With r2SCAN, we obtain for a (202̄1)-oriented surface of hexagonal Al₂Nb in #194 a surface energy per unit area of 1.52 J m-2.

With r2SCAN+rVV10, we obtain for rhombohedral Au₂CsNa₆ in #166 a Wulff-shape surface energy Σγ_hkl A_hkl/ΣA_hkl of 0.24 J m-2, a surface area fraction of the dominant form on the equilibrium crystal shape of 31 %, a flatness of the equilibrium crystal shape of 1.24, an elongation of the Wulff shape of 1, a sphericity of the equilibrium crystal shape of 0.92 and an E_f of a 5 nm nanoparticle of -0.034 eV/atom.

Calculations on rhombohedral Co₅U in #166 with r2SCAN yield a crystallographic density Dx of 11.23 g cm⁻³, an energy relative to competing phases of 35 meV per atom, a cohesive energy of the solid of 4.87 eV/atom and a Fermi-level density of states of 0.85 per eV per atom.

Calculations on a (130)-oriented surface of orthorhombic BN₂Ti₄ in #63 with the study of adsorption in HSE06 (starting from r2SCAN's structures) yield a HSE06 adsorption energy of Cl of -2.948 eV.

Calculations on the (110) surface of Nb5W4 in I4/mmm with r2SCAN yield a surface energy per unit area of 2.68 J m-2.

With r2SCAN+rVV10, we obtain for monoclinic C₅Ca₄FeNi₂ in #12 a volume per atom of 15.7 A^3/atom.

In experiments on NbNi3 (Pmmn), the volume is 12.32 Å³/atom (diffraction). With r2SCAN, we obtain for NbNi3 in Pmmn a volume per atom of 12.0 A^3/atom.

With r2SCAN, we obtain for monoclinic Br₄ORbW in #12 a calculated lowest direct bandgap of 0.53 eV.

Calculations on lithium in an interstitial position in rhombohedral GaHgSbTe in #160 with the study of a defect (r2SCAN+rVV10, against HSE06's band edges) yield a defect formation enthalpy at mid-gap EF under the growth conditions most favourable to the defect of 0.45 eV and a formation energy of the interstitial with the Fermi level at midgap, referenced to the pure element of -1.17 eV.

With r2SCAN, we obtain for tetragonal FeGa₂Se₄ in #111 a bulk elastic modulus of 47 GPa.

Calculations on Cu7FeV8O32 in C2/m with HSE06+D3 (remark: the magnetic order is undecided) yield a maximum local moment m_max of 3.11 μB and a μ0M of 0.12 T.

With r2SCAN, we obtain for tetragonal Ba₃In₂O₆ in #139 (element: O, face: (1 0 1)) a surface oxygen vacancy formation energy of 2.63 eV.